First-principles data

Crystal	Space group	System	Functional	Remark	Result	experimental value
cubic MgO	Fm3̄m	-	r²SCAN	-	volumetric mass density 3.626 g/cm^3; mean NN distance 2.098 angstrom; cell parameter a 4.195 angstrom; ⟨d⟩ from the Mg site to its 6 NNs 2.098 angstrom	density 3.6 g/cm³ (periclase, cubic), a = 4.2 Å (fcc)
trigonal WNbSe₂Te₂	P3m1	-	rev-vdW-DF2	-	volumetric mass density 8.071 g/cm^3; mean NN distance 2.644 angstrom; cell parameter a 3.485 angstrom; c-axis length 26.98 angstrom; ⟨d⟩ from the Nb site to its 6 NNs 2.696 angstrom	-
zinc-blende InP	F4̄3m	-3% equibiaxial strain in (001)	PBEsol	-	volumetric mass density 4.928 g/cm^3; mean NN distance 2.520 angstrom; shortest P–neighbor distance in the first coordination shell 2.520 angstrom; longest P bond length in the first coordination shell 2.520 angstrom; strain perpendicular to the (001) plane 3.283 %	unstrained InP (cubic, F-43m): density 4.81 g/cm³ (300 K)
zinc-blende InSb	F-43m	-	PBE	-	volumetric mass density 5.378 g/cm^3; mean NN distance 2.873 angstrom; cell parameter a 6.636 angstrom; ⟨d⟩ from the In site to its 4 NNs 2.873 angstrom	density 5.8 g/cm³, a = 6.48 Å (300 K)
monoclinic Li₂TiO₃	C2/m	C2/m chemical order, 39% hetero-pairs	PBE	-	volumetric mass density 2.975 g/cm^3; mean NN distance 1.901 angstrom; cell parameter a 5.174 angstrom; b-axis length 9.224 angstrom; c-axis length 10.27 angstrom; interaxial angle β in the conventional cell 90.18 degrees	Li2TiO3 (β, C2/c): density 3.413 g/cm³ (ceramic, biphasic sample, nominal 20 mol% Li2TiO3 in Li4SiO4, XRD Rietveld refinement)
Ca3P2As4Cl4	P3m1	-	rev-vdW-DF2	-	volumetric mass density 3.357 g/cm^3; mean NN distance 2.500 angstrom; cell parameter a 6.080 angstrom; c-axis length 9.635 angstrom; d_avg (Ca site to first-shell neighbours) 2.875 angstrom	-
cubic Fe₃Li	Pm3̄m	-	PBEsol	-	volumetric mass density 6.838 g/cm^3; mean NN distance 2.465 angstrom; cell parameter a 3.486 angstrom; ⟨d⟩ from the Li site to its 12 NNs 2.465 angstrom	-
triclinic In₂Al₂As₃P	P1	-	r²SCAN	-	volumetric mass density 4.509 g/cm^3; mean NN distance 2.473 angstrom; cell parameter a 7.148 angstrom; b-axis length 7.149 angstrom; c-axis length 8.249 angstrom	-
KBe2BO3F2	R32	-	PBEsol	-	volumetric mass density 2.397 g/cm^3; mean NN distance 1.598 angstrom; cell parameter a 4.432 angstrom; c-axis length 18.80 angstrom; ⟨d⟩ from the K site to its 6 NNs 2.757 angstrom	density 2.4 g/cm³ (single crystal), a = 4.427, c = 18.744 Å (diffraction)
rhombohedral AgMnO₂	R3̄m	-	PBEsol	-	volumetric mass density 7.217 g/cm^3; mean NN distance 1.998 angstrom; cell parameter a 2.829 angstrom; c-axis length 19.40 angstrom; ⟨d⟩ from the Mn site to its 6 NNs 1.928 angstrom	-
rock-salt ScP	Fm3̄m	-	PBEsol	-	volumetric mass density 3.486 g/cm^3; mean NN distance 2.625 angstrom; cell parameter a 5.250 angstrom; ⟨d⟩ from the P site to its 6 NNs 2.625 angstrom	density 3.28 g/cm³ (X-ray), a = 5.312 Å (NaCl type)
cubic PtPdSi	F4̄3m	+1.5% uniaxial strain parallel to [001]	PBE	-	volumetric mass density 11.61 g/cm^3; mean NN distance 2.483 angstrom; shortest Pd–neighbor distance in the first coordination shell 2.483 angstrom; longest Pd bond length in the first coordination shell 2.483 angstrom; average strain perpendicular to the loading direction -0.878 %	-
cubic CrGa₄	Im3̄m	-	PBE	-	volumetric mass density 6.036 g/cm^3; mean NN distance 2.454 angstrom; cell parameter a 5.668 angstrom; ⟨d⟩ from the Cr site to its 8 NNs 2.454 angstrom	a = 5.64 Å (PtHg4 type)
TaRhIrCo	Pmmm	-	PBE	-	volumetric mass density 15.83 g/cm^3; mean NN distance 2.699 angstrom; cell parameter a 3.785 angstrom; b-axis length 3.849 angstrom; c-axis length 3.852 angstrom; ⟨d⟩ from the Rh site to its 12 NNs 2.707 angstrom	-
cubic BaPbO₃	Pm3̄m	-	r²SCAN	-	volumetric mass density 8.209 g/cm^3; mean NN distance 2.327 angstrom; cell parameter a 4.298 angstrom; ⟨d⟩ from the Pb site to its 6 NNs 2.149 angstrom	density 8.3 g/cm³ (perovskite), a = 4.262 Å (cubic perovskite)
orthorhombic KLiGe₂	Imm2	-	PBEsol	-	volumetric mass density 2.260 g/cm^3; mean NN distance 2.658 angstrom; cell parameter a 4.696 angstrom; b-axis length 8.111 angstrom; c-axis length 7.382 angstrom; ⟨d⟩ from the K site to its 8 NNs 3.472 angstrom	-
rhombohedral BaAl₂HfO₆	R32	-	PBEsol	-	volumetric mass density 7.170 g/cm^3; mean NN distance 1.993 angstrom; cell parameter a 5.340 angstrom; c-axis length 13.11 angstrom; ⟨d⟩ from the Hf site to its 3 NNs 2.046 angstrom	-
cubic MnTe₂	Pa3̄	-	PBEsol	doubtful	volumetric mass density 7.399 g/cm^3	-
monoclinic Na₂VF₆	C2/m	-	PBE	-	volumetric mass density 2.701 g/cm^3; mean NN distance 1.948 angstrom; cell parameter a 10.85 angstrom; b-axis length 5.295 angstrom; c-axis length 4.801 angstrom; interaxial angle β in the conventional cell 109.9 degrees	-
triclinic In₄NPAs₂	P1	P1 chemical order, 58% hetero-pairs	r²SCAN	-	volumetric mass density 5.637 g/cm^3; mean NN distance 2.387 angstrom; cell parameter a 7.082 angstrom; b-axis length 8.166 angstrom; c-axis length 8.173 angstrom	-
BaHfGeCl	R3m	-	PBE	-	volumetric mass density 6.428 g/cm^3; mean NN distance 2.876 angstrom; cell parameter a 4.161 angstrom; c-axis length 21.91 angstrom; ⟨d⟩ from the Ge site to its 3 NNs 2.676 angstrom	-
rhombohedral AgLiNb₂O₆	R3	-	PBE	-	volumetric mass density 5.494 g/cm^3; mean NN distance 1.964 angstrom; cell parameter a 5.425 angstrom; c-axis length 14.11 angstrom; ⟨d⟩ from the Ag site to its 6 NNs 2.537 angstrom	-
monoclinic Mg₁₀SSe₈Te	Cm	-	PBEsol	-	volumetric mass density 3.254 g/cm^3; mean NN distance 2.554 angstrom; cell parameter a 29.94 angstrom; b-axis length 4.216 angstrom; c-axis length 8.448 angstrom; interaxial angle β in the conventional cell 98.11 degrees	-
monoclinic Al₂SiO₅	C2/c	-	PBEsol	-	volumetric mass density 3.959 g/cm^3; mean NN distance 1.784 angstrom; cell parameter a 9.431 angstrom; b-axis length 4.682 angstrom; c-axis length 6.640 angstrom; interaxial angle β in the conventional cell 112.0 degrees	Al2SiO5 (andalusite, Pnnm): density 3.14 g/cm³ (293 K)